| Formula | Space group | System | measured | Method | Remark | Result |
|---|---|---|---|---|---|---|
| NbTaMo2 | Fm-3m, no. 225 | (110) surface plane, slab thickness = 9.0 Å | - | DFT (LDA) | - | electron work function 4.75 eV |
| Hf2GeSiO8 | I-4, no. 82 | neutral O vacancy (next to 1 Si), 24-atom supercell, elemental reference states | - | DFT-PBE | - | defect formation energy 5.75 eV |
| Ga3ScAl2N6 | P31m, no. 157 | - | - | DFT-PBEsol | - | volume 11.5 Å³ per atom |
| Mg2Zn2S3Se | P3m1 | - | - | DFT-PBEsol | - | length of lattice vector a 3.927 Å; c-axis lattice parameter 12.96 Å |
| Ag2InGaSe4 | I-4, no. 82 | (100) surface plane, slab thickness = 6.0 Å | bulk AgGa0.5In0.5Se2 (alloy, I-42d): band gap = 1.4 eV (optical transmission edge) | HSE06@PBE | - | computed minimum direct band gap 1.629 eV |
| fluorite-type AuGa2 | - | (110) surface plane, slab thickness = 11.0 Å | - | DFT-PBE | - | electron work function 4.42 eV |
| Mo2SSe3 | P3m1, no. 156 | neutral Mo vacancy (next to 3 S and 3 Se), 24-atom simulation cell | - | HSEsol | doubtful: the moment doesn't fit the electron count, so bands are partly filled on this k-mesh | computed electronic gap between occupied and empty levels 0.000 eV; total spin moment per cell 1.5 μ_B; highest spin moment of any atom 0.286 μ_B |
| GeSi3O8 | P2/m, no. 10 | neutral Si vacancy (site 2 of 2), 48-atom simulation cell | - | DFT-PBEsol | - | mean radial shift ⟨Δr⟩ of the defect's first neighbours (negative if inward) 0.134 Å; maximum host-atom displacement 0.168 Å |
| Ni2MnGa | I4/mmm, no. 139 | (100) surface plane, slab thickness = 5.7 Å | - | DFT-PBE | - | mean nearest-neighbour (NN) spacing 2.478 Å; distance between the top and bottom atomic planes of the slab 4.022 Å; min. internuclear distance 2.395 Å |
| IrPtO4 | P-3m1, no. 164 | neutral Pt vacancy, 24-atom simulation cell | - | DFT-PBE | - | average DOS within approximately ±0.4 eV of the Fermi level 0.642 states/eV per atom |
| InSb | P3m1, no. 156 | Ge replacing In, 1 out of 18 | - | DFT-PBEsol | - | length of lattice vector a 4.607 Å; c-axis lattice parameter 7.511 Å; average bond length at the dopant site (4 nearest neighbors) 2.729 Å; relative change in volume per atom -0.540 % |
| BaCaPt3O8 | R3m, no. 160 | - | - | SevenNet-0 (machine-learned potential) | - | volume 14.8 Å³ per atom |
| AlIn2Ga3As6 | P31m, no. 157 | - | - | DFT (LDA) | - | mixing enthalpy with respect to P3m1 InGaAs2 and P3m1 AlGaAs2 -4.588 meV per atom |
| Pb4SnS4Se | I4mm, no. 107 | (100) surface plane, slab thickness = 4.3 Å | - | HSEsol | - | computed E_g 2.22 eV |
| NaAlSi | P4/nmm, no. 129 | (100) surface plane, slab thickness = 4.1 Å | - | DFT-PBEsol | - | mean nearest-neighbour (NN) spacing 2.593 Å; distance between the top and bottom atomic planes of the slab 2.257 Å; min. internuclear distance 2.438 Å |
| RbNaS3 | Cmc21, no. 36 | - | - | optB88-vdW | - | volume 27.4 Å³ per atom |
| TaW6Mo | R-3m, no. 166 | neutral antisite Mo on the W sublattice (next to 3 Mo, 1 Ta and 4 W), 32-atom supercell, elemental reference states | - | SCAN | doubtful: it includes the strain energy of another functional's geometry | defect formation energy -0.04 eV |
| MoTe2 | P21/m, no. 11 | neutral H interstitial defect, 24-atom simulation cell | - | r2SCAN+D3(BJ) | - | average DOS within approximately ±0.4 eV of the Fermi level 0.324 states/eV per atom |
| TiBrCl | P4/nmm | (100) surface, 11.5 Å film | - | hybrid DFT (HSE06) | - | E_vac − E_CBM 3.14 eV |
| rutile VO2 | P42/mnm | (100) surface, 6.8 Å film | - | DFT (LDA) | - | surface energy γ 1.09 J m-2 |
| PdNiSi2 | P21/m, no. 11 | (010) surface plane, slab thickness = 10.2 Å | - | DFT-PBEsol | - | surface energy γ 1.82 J m-2 |
| MgZnSe2 | P3m1, no. 156 | (11-20) surface plane, slab thickness = 10.2 Å | - | DFT-PBEsol | - | surface energy γ 0.39 J m-2 |
| W3MoSi8 | Immm | - | - | DFT-PBEsol | doubtful: it includes the strain energy of another functional's geometry | E_form -0.48 eV/atom |
| GeSiO4 | C2221, no. 20 | N replacing O (site 2 of 2), 1 out of 16 | - | RPBE | - | total spin moment per cell 1 μ_B; highest spin moment of any atom 0.298 μ_B |
| HfZrI8 | P2, no. 3 | - | - | hybrid DFT (HSE06) | doubtful: it includes the strain energy of another functional's geometry | mixing enthalpy with respect to P2/c HfI4 and P2/c ZrI4 -0.207 meV per atom |
| TiWSi4 | Amm2, no. 38 | (010) surface plane, slab thickness = 6.7 Å | - | RPBE | - | electron work function 4.49 eV |
| NbO2 | I41/a, no. 88 | Ta replacing Nb, 1 out of 8 | NbO2 (distorted rutile, body-centred tetragonal, I41/a): band gap = 0.85 eV (film, optical absorption) | PBE0 | - | computed maximum gap around the Fermi energy 1.788 eV; computed electronic gap between occupied and empty levels 1.536 eV |
| TiO2(B) | C2/m | (100) surface, 17.6 Å film | TiO2 (phase not stated): ionisation energy = 7.3 eV | DFT-PBE | - | ionisation energy 7.45 eV |
| SnMgTiTe4 | R3m | - | - | rVV10 | - | E_form -0.46 eV/atom |
| B2 NiAl | - | - | - | DFT-PBE | - | average DOS within approximately ±0.4 eV of the Fermi level 0.429 states/eV per atom |
| HfSTe | P3m1, no. 156 | ultrathin sheet, number of layers: 3 | - | PBE+D3(BJ) | - | average DOS within approximately ±0.2 eV of the Fermi level 0.226 states/eV per atom |
| CaCd2As2 | P-3m1, no. 164 | (11-20) surface plane, slab thickness = 4.5 Å | - | DFT-PBE | - | mean nearest-neighbour (NN) spacing 2.744 Å; distance between the top and bottom atomic planes of the slab 2.549 Å; min. internuclear distance 2.692 Å |